DFT results

trigonal silver aluminum disulfide (AgAlS2) in P3m1, trigonal (uniaxial strain ε = -0.5% along [11-20]) was studied in PET-OMat-S (machine-learned potential) (remark: doubtful: this method may have relaxed the cell to another structure than the given one), where its mean atomic volume equals 18.7 Å^3/atom. In the lab, unstrained AgAlS2 (P3m1) shows a volume of 18.14 Å³/atom (diffraction).

Within rVV10, tetragonal carbon ditelluride (CTe2) in P42/mnm, tetragonal is found to have a mean atomic volume of 35.1 Å^3/atom.

Within r²SCAN, orthorhombic Sc8BiSbTe6 in Fmm2, orthorhombic (uniaxial strain ε = +1% along [010]) is found to have a mean atomic volume of 26.1 Å^3/atom.

orthorhombic Ni2CuIn5 in Imm2, orthorhombic was studied in r2SCAN+rVV10, where its mean atomic volume equals 19.3 Å^3/atom.

Within r²SCAN, TlCuO2 in P63/mmc (+3% biaxial strain in the (0001) plane) is found to have a mean atomic volume of 15.9 Å^3/atom.

orthorhombic NbWPtCu in Pmm2, orthorhombic was studied in GGA-PBEsol, where its mean atomic volume equals 14.8 Å^3/atom.

Sc2Ni4AlSi3 in P-4m2 was studied in r²SCAN, where its mean atomic volume equals 13.9 Å^3/atom.

Within GGA-PBEsol, tetragonal BaFCl in P4/nmm, tetragonal is found to have a mean atomic volume of 22.5 Å^3/atom. Measurements on it find a volume of 23.25 Å³/atom (diffraction).